DFT results

Calculations on the neutral Ga vacancy (site 3 of 7) in Ga7As4Sb3 (Cm) (28-site supercell, all Δμ = 0 relative to the elemental phases) with DFT (r2SCAN) (remark: doubtful) yield a defect formation energy of 3.0 eV.
Calculations on CaTaNO2 (Pmc21) with MN12-SX yield a calculated band gap of 2.7 eV. Experiment gives CaTaNO2 (Pnma) an optical gap of 2.4 eV (powder, diffuse reflectance onset).
With WC, we obtain for LiYS2 (I41/amd) (remark: doubtful: it includes the strain energy of another functional's geometry) an energy of formation of -2.0 eV/atom.
With hybrid DFT (HSE06), we obtain for a (110) film of ScPtAgIn (around 12 angstroms thick, outermost silver swapped out for lithium) a calculated band gap of 0.0 eV.
With r2SCAN+SOC, we obtain for the (110) surface of PtGe2 (Pnnm) (8.5 Å film) a density of states within about 0.4 eV of the Fermi level of 0.336 states/eV per atom.
Calculations on a Te substitutional on Se in a sheet of CoSe (on 1 of 18 sublattice sites) with DFT (r2SCAN) yield a lattice constant a of 3.717 Å, a height between the outermost atoms of 3.287 Å, a mean distance from the doped site to its 4 nearest neighbours of 2.457 Å and a change in area per atom of 0.563 %.
With vdW-DF2, we obtain for wurtz-stannite Ag2CdSiS4 a calculated widest gap near the Fermi level of 1.169 eV and a calculated gap between filled and empty levels of 1.169 eV. Experimentally, Ag2CdSiS4 (Pmn21) has a band gap of 2.56 eV (powder, diffuse reflectance).
Calculations on an In substitutional on Zn in Zn2SiO4 (I-42d) (on 1 of 12 sublattice sites) with PBEsol+D3(BJ) (remark: doubtful: it includes the strain energy of another functional's geometry) yield a substitution energy of 1.5 eV.
Calculations on Sr4Pd8Bi3Sb (Fmm2) with BEEF-vdW (remark: doubtful: it includes the strain energy of another functional's geometry) yield an energy of mixing from SrPd2Bi and SrPd2Sb in the Pmmn structure of 0.083 meV/atom.
With WC, we obtain for Ag2NiO2 (R-3m) (remark: doubtful) a spin polarisation near the Fermi level of 40.29 %.
Calculations on a Fe substitutional on vanadium in TiVO4 (Pmc21) (on 1 of 4 sublattice sites) with SOGGA (remark: doubtful: the moment doesn't fit the electron count, so bands are partly filled on this k-mesh) yield a net spin moment of the cell of 5.803 μB and a largest spin moment on one atom of 3.617 μB.
With hybrid DFT (HSE06), we obtain for NbPd2Al (P4/mmm) a density of states within about 0.4 eV of the Fermi level of 0.500 states/eV per atom.